Calculated properties

r²SCAN+rVV10 predicts that Ca₃CdSe₄ (calcium cadmium selenide) (I4/mmm) has a shear modulus of elasticity of 35 GPa and a Young's modulus of 87 GPa.

DFT-r2SCAN gives Lu₅Ge₃ (lutetium germanide) (I4/mcm) a ρ_calc of 10.07 g/cm^3, an energy above the convex hull of competing phases of 108 meV per atom, a cohesive energy of 4.92 eV per atom and a DOS at the Fermi level of 0.59 per eV per atom.

r²SCAN+rVV10 gives Li5Ga11Sb6SiSe9S3 (P1) a bulk modulus of 41 GPa.

r²SCAN+rVV10 gives NaBa₃PS₃Br₄ (P6₃) a ρ_calc of 3.74 g/cm^3, an energy above the convex hull of competing phases of 137 meV per atom and a cohesive energy of 4.08 eV per atom.

DFT-r2SCAN gives ScC8 (P6/mmm) a ρ_calc of 2.77 g/cm^3, an energy above the convex hull of competing phases of 157 meV per atom, a cohesive energy of 7.20 eV per atom and a DOS at the Fermi level of 0.18 per eV per atom.

r²SCAN+rVV10 gives the (101̄) surface plane of Bi₃SbS₆ (P2₁/m) a surface energy of 0.34 J m-2.

r²SCAN+rVV10 predicts that ordered CaMg₀.₂Cd₀.₈O₂ (C2/m) has a shear modulus of elasticity of 68 GPa and a Young's modulus of 174 GPa.

r²SCAN+rVV10 gives NaSrP (P-62m) a magnetization M of 0.00 Bohr magnetons per atom.

DFT-r2SCAN predicts that BiMg2ScO6 (R3) has a magnetization M of 0.00 Bohr magnetons per atom.

r²SCAN+rVV10 gives Se₂S (C2) a formation energy from the elements of 0.03 eV per atom.

DFT-HSE06 gives Bi₂Te₃ (bismuth telluride) (P3̄m1) a calculated direct gap E_g^dir of 1.03 eV. As measured, Bi2Te3 (R-3m) has a smallest direct gap of 0.18 eV.

r²SCAN+rVV10 gives PdPtAs4 (P21/c) a V/N of 18.0 Å³/atom.

DFT-r2SCAN predicts that the (110) surface plane of Al₄CON₂ (I4̄2m) has a surface energy of 2.26 J m-2.

HSE06, as a correction to r²SCAN+rVV10 gives the (010) surface plane of TlTaF₈ (thallium tantalum fluoride) (P1̄) (remark: the crystal distorts in a learned potential) an ionisation energy calculated with HSE06 of 11.36 eV and a HSE06 electron affinity of 7.00 eV.

DFT-HSE06 gives Sr₁₁Pb₄W₃N₁₂ (strontium lead tungsten nitride) (R3) a calculated direct gap E_g^dir of 2.05 eV and a calculated energy gap including spin-orbit interaction of 1.76 eV.

r²SCAN+rVV10 predicts that Ra(NO₃)₂ (P1̄) has a bulk modulus of 34 GPa.

r²SCAN, against HSE06's band edges predicts that interstitial H in GaI (Cmcm) (remark: relaxed again to a volume 13% larger than its try's) has a donor depth below E_c of 0.80 eV, an energy of the defect's acceptor level (E_VBM = 0) of 1.48 eV, a depth of the deepest CTL from the closest band edge of 0.80 eV and an E_f(H_i⁺, E_F = E_VBM) of -0.06 eV.

DD-r²SCANH with spin-orbit coupling predicts that PbMg₃Ti₄O₁₂ (lead magnesium titanium oxide) (R3̄) has a calculated bandgap energy of 4.75 eV.

DFT-r2SCAN gives the (001) surface plane of Mg₁₁Zn₄ScS₁₆ (magnesium zinc scandium sulfide) (I4/mmm) a surface energy of 0.49 J m-2.

a Pourbaix diagram (r²SCAN, with tabulated energies of ions and oxides) gives Y₃Ni₂RhSb₃ (yttrium nickel rhodium antimonide) (Imm2) (pH: 1) an aqueous decomposition free energy ΔG_pbx at 0.4 V and pH 1 of 2.47 eV per atom, a fraction of atoms, not counting oxygen and hydrogen, that pass into solution or the gas phase at pH 1 and a potential of 0.4 V of 78 % and a volume of oxygen-bearing solid decomposition products relative to the original volume at 0.4 V and pH 1 of 0.0.

DFT-r2SCAN predicts that the (123) surface plane of ordered BeSn₀.₅Si₀.₅P₂ (I4̄) (remark: may be polar) has a surface energy of 1.18 J m-2.

DFT-r2SCAN predicts that Ti₇Nb₂Si₂C₈ (P3̄m1) has a V/N of 11.3 Å³/atom.

DFT-r2SCAN gives B5O3N3 (P-62m) a r2SCAN electronic dielectric constant of 3.17.

DFT-r2SCAN predicts that CaNi₄Ge₂ (calcium nickel germanide) (I4/mcm) has a shear modulus of elasticity of 39 GPa and a Young's modulus of 107 GPa.